compound	space group	system	theory	remark	result	measured
GeSb2Te4	#160	+3% biaxial strain in the (0001) plane	hybrid DFT (HSE06)	doubtful: the step to a band edge, which was taken from another method's bands, may not hold here	calculated direct gap Eg,dir 0.346 eV	-
HgBa2CuO4	#123	-	DFT-PBEsol	-	N(E) within ~0.2 eV of EF 0.089 states/eV per atom	-
TiWO5	#31	-1.2% biaxial strain in the (001) plane	DFT (r2SCAN)	-	longest O–X distance (X = first-shell neighbor) 2.012 Å; perpendicular strain ε⊥ along the (001) normal 0.989 %	-
PbCl2	#136	-	DFT-PBE	-	volume per atom 34.7 Å³/atom	PbCl2 (Pnma): volume 25.91 Å³/atom (diffraction)
MgZnO2	P3m1	-	DFT-PBEsol	-	calculated electronic band gap 1.79 eV	Mg0.5Zn0.5O (alloy): band gap 4.5 eV (film)
CsRbPtCl3Br3	#160	-	DFT-PBEsol	-	volume per atom 30.3 Å³/atom	-
LiScS2	#166	-2% biaxial strain in the (0001) plane	PBE+D3(BJ)-ATM	-	volume per atom 16.6 Å³/atom	-
CaMg9Co2	#191	-	DFT-PBEsol	-	lattice parameter a 8.785 Å; c-axis length 3.955 Å; calculated density 2.367 g/cm^3; nearest-neighbor distance averaged over all atoms 2.716 Å; shortest Mg nearest-neighbour distance 2.536 Å; longest Mg–X distance (X = first-shell neighbor) 3.256 Å	-
rutile TiO2	P42/mnm	+1.5% biaxial strain in the (001) plane	SevenNet-l3i5 (machine-learned potential)	-	lowest Γ-point phonon frequency excluding acoustic modes (imaginary reported as negative) -132.5 cm⁻¹	-
Cd3Hg3SeTe5	#8	-	PET-MAD-S 1.6+D3(BJ) (machine-learned potential)	-	volume per atom 33.7 Å³/atom	-
ordered In0.5Ga0.5Se0.5Te0.5	#160	-	DFT (r2SCAN)	-	electron effective mass m* 0.10 mₑ	-
ordered LiTa0.5Nb0.5O3	#5	+2% biaxial strain in the (100) plane, other dimensions held	DFT (r2SCAN)	-	hole eff. mass (directional harmonic avg.) 1.616 mₑ; strain energy 4.641 meV per atom; average in-plane normal stress (+ tensile, − compressive) 3.400 GPa	-
C14 Laves phase NbFe2	-	-1.5% biaxial strain in the (0001) plane	DFT-PBE	doubtful	magnetization M 0.15 μB/atom	-
Ga7P4As2Sb	Cm	-	PBE0	-	calculated direct gap Eg,dir 2.246 eV	-
MoSn2	#139	-	DFT-PBEsol	-	lowest Γ-point phonon frequency excluding acoustic modes (imaginary reported as negative) 151.5 cm⁻¹	-
Na2Hg2CTe	#187	-	vdW-DF-cx	doubtful: it relaxed to a cell whose proportions differ from the given one's by over 8%	N(E) within ~0.2 eV of EF 0.404 states/eV per atom	-